Computed values

Task: estimate the DFT (PBE) result for Cd7SSe2Te4 (Cm) (+0.8% biaxial strain in the (001) plane).
Answer: atomic volume 32.9 A^3/atom

Task: estimate the PET-MAD-S 1.6 (machine-learned potential) result for tetragonal TiCu2Cs2Se4 (P4_2/mcm) (biaxially strained by -2% in the (001) plane).
Answer: atomic volume 27.0 A^3/atom
In experiments on unstrained TiCu2Cs2Se4 (P42/mcm), the volume is 27.08 Å³/atom (153 K, diffraction).

Task: estimate the MEAM (force field) result for wurtzite AlN (P63mc) (-3% biaxial strain in the (11-20) plane).
Answer: atomic volume 10.3 A^3/atom
Measurements on unstrained AlN (P63mc) find a volume of 10.43 Å³/atom (diffraction).

Q: What does PET-OMat-S (machine-learned potential) give for trigonal AlMoTiC (P-3m1) (biaxially strained by +3% in the (0001) plane)?
A: The atomic volume is 14.2 A^3/atom.

Task: estimate the PET-OMat-S (machine-learned potential) result for tetragonal Ag3In3N2Bi2 (P4mm).
Answer: atomic volume 21.9 A^3/atom

Q: What does DFT (PBEsol) give for SrCd4S5 (R-3m)?
A: The atomic volume is 21.0 A^3/atom.

Q: What does DFT (PBEsol) give for trigonal Sn5SiGe6 (P3m1)?
A: The atomic volume is 27.3 A^3/atom.

Task: estimate the MACE-MPA-0 (machine-learned potential) result for orthorhombic MoHf3N2 (Amm2).
Answer: atomic volume 14.7 A^3/atom

Q: What does PET-OMAD-S (machine-learned potential) give for LiAgNb2O6 (R3) (+3.6% biaxial strain in the (0001) plane)?
A: The atomic volume is 12.6 A^3/atom.

Task: estimate the PET-OMat-S (machine-learned potential) result for monoclinic Zn2Hg4Se3Te3 (Pm) (biaxially strained by +1% in the (100) plane).
Answer: atomic volume 31.6 A^3/atom

Q: What does SevenNet-l3i5 (machine-learned potential) give for cubic TlFeCo2 (Fm-3m)?
A: The atomic volume is 13.8 A^3/atom.

Q: What does DFT (PBEsol) give for orthorhombic ZrHf3O8 (Amm2)?
A: The atomic volume is 10.9 A^3/atom.